We ran PBE+D3(BJ) on CdI2-type nickel(IV) oxide (remark: without LO-TO splitting) and found that its maximum zone-center phonon frequency (no LO-TO splitting) is 631 cm⁻¹.

When In2WO6 in P42/mnm (-2% (001) biaxial strain) is calculated with HSE06+D3(BJ)-ATM, the calculated Eg (direct) is 2.925 eV.

We ran r2SCAN on 2H-aluminum monophosphide and found that its V/N is 20.5 Å3/atom.

We ran PBE0@PBE on Sn4AsF4Cl in Cm and found that its calculated E_gap is 1.62 eV.

When FeB-type titanium monosilicide (uniaxial strain ∥ [010]: +0.5%) is calculated with PBEsol, the V/N is 14.5 Å3/atom.

We ran PBEsol on In3Te2S in I4/mmm and found that its ΔEf is -0.31 eV per atom.

We ran GFN1-xTB (tight binding) on W3MoS8 in Imm2 (+1.6% (010) biaxial strain) and found that its directional harmonic mean hole mass ⟨1/mh*⟩⁻¹ is 0.924 m₀.

We ran r2SCAN on W2MoCrN4 in P-3m1 (uniaxial strain ∥ [0001]: -1%) (remark: doubtful) and found that its lattice parameter a is 2.841 Å, its c-axis lattice parameter is 10.98 Å, its crystallographic density Dx is 12.37 g/cm^3, its avg. NN distance rNN is 2.122 Å, its shortest N–neighbor distance in the first coordination shell is 2.086 Å and its longest N bond length in the first coordination shell is 2.224 Å.

We ran HSE06@PBE on Cs2LiLuCl6 in R-3m (uniaxial strain ∥ [11-20]: -1.2%) and found that its calculated Eg (direct) is 6.804 eV.

When HfVAsP in Imm2 is calculated with r2SCAN, the magnetization M is 0.24 Bohr magnetons per atom.

When Pb2TiSnO6 in P4/mmm is calculated with r2SCAN, the directional harmonic mean hole mass ⟨1/mh*⟩⁻¹ is 0.515 m₀.

When Sn2Si4C5Ge in Cm is calculated with r2SCAN+rVV10 (remark: doubtful: it includes the strain energy of another functional's geometry), the ΔEf is 0.22 eV per atom.

When In4GaN5 in Imm2 is calculated with PET-OMAD-S (machine-learned potential), the θD from the mean sound velocity is 393.6 K.

When Mo8N5 in P-4m2 is calculated with PBEsol, the V/N is 11.3 Å3/atom.

We ran PET-OMat-S (machine-learned potential) on ZrNbN2 in P-3m1 and found that its wavenumber of the lowest-lying optical phonon at the Brillouin zone centre (negative if imaginary) is 134.3 cm⁻¹.

We ran PET-OMAD-S (machine-learned potential) on Ga2NP in R-3m and found that its ΔEf is 0.08 eV per atom.

When W2Se3Te in P3m1 is calculated with GW (G0W0@PBE), the calculated E_gap is 1.21 eV.

We ran MACE-MPA-0 (machine-learned potential) on Fe6Co5Ni in Pmmm and found that its wavenumber of the lowest-lying optical phonon at the Brillouin zone centre (negative if imaginary) is 124.1 cm⁻¹.

When CoPt (P4/mmm) is measured, the volume is 13.34 Å³/atom (diffraction). When L10 CoPt in P4/mmm is calculated with SevenNet-l3i5 (machine-learned potential), the V/N is 13.6 Å3/atom.

We ran RPBE on vanadium(II) selenide in Cmcm and found that its magnetization M is 0.00 Bohr magnetons per atom.

We ran rev-vdW-DF2 on WMoTe4 in P-6m2 (-1.6% biaxial strain in the (0001) plane) and found that its V/N is 25.0 Å3/atom.

When KCaZrTaO6 in F-43m (P = 2 GPa) is calculated with PBEsol, the V/N is 13.1 Å3/atom.

When FeWSn2 in P21 is calculated with SCAN (remark: doubtful: it includes the strain energy of another functional's geometry), the ΔEf is 0.43 eV per atom.

We ran PBE on Pd2NiSi6 in P-3m1 and found that its mean density of states in a window of roughly ±0.2 eV centred on EF is 0.337 states/eV per atom.

Experiment gives Mo0.5W0.5Se2 (monolayer, P63/mmc) an optical gap of 1.57 eV (monolayer, 300 K, photoluminescence). When WMoSe4 in P-3m1 is calculated with HSE06@PBE, the calculated E_gap is 1.32 eV.

When HfZr3S8 in R-3m is calculated with SevenNet-0 (machine-learned potential), the ΔEf is -1.39 eV per atom.

When Sr2TiRuO6 in P4/mbm (+2% (001) biaxial strain) is calculated with r2SCAN, the mean density of states in a window of roughly ±0.4 eV centred on EF is 0.181 states/eV per atom, the DOS spin polarization near EF is -87.89 % and the largest on-site spin moment is 1.470 μ_B.

When AlVO4 in P-421m is calculated with PET-OMat-S (machine-learned potential), the V/N is 10.0 Å3/atom.

We ran LDA on lead zirconate titanate 50/50 in P4mm and found that its V/N is 13.0 Å3/atom.

We ran PBE on Ti4Mo2CN in P-3m1 (P = 2 GPa) and found that its mean density of states in a window of roughly ±0.2 eV centred on EF is 0.898 states/eV per atom.

We ran PBEsol on Ta2Nb2As4SbP3 in Cm (-1.5% (010) biaxial strain) and found that its longest Sb bond length in the first coordination shell is 2.798 Å and its relative change in the (010) interplanar spacing is 0.980 %.

When K2Sr8Si3S5 in Fmm2 (P = 1.5 GPa) is calculated with rSCAN (remark: doubtful: the average over energy may be far from the value at the Fermi level itself, and can even change the other way), the mean density of states in a window of roughly ±0.4 eV centred on EF is 0.461 states/eV per atom.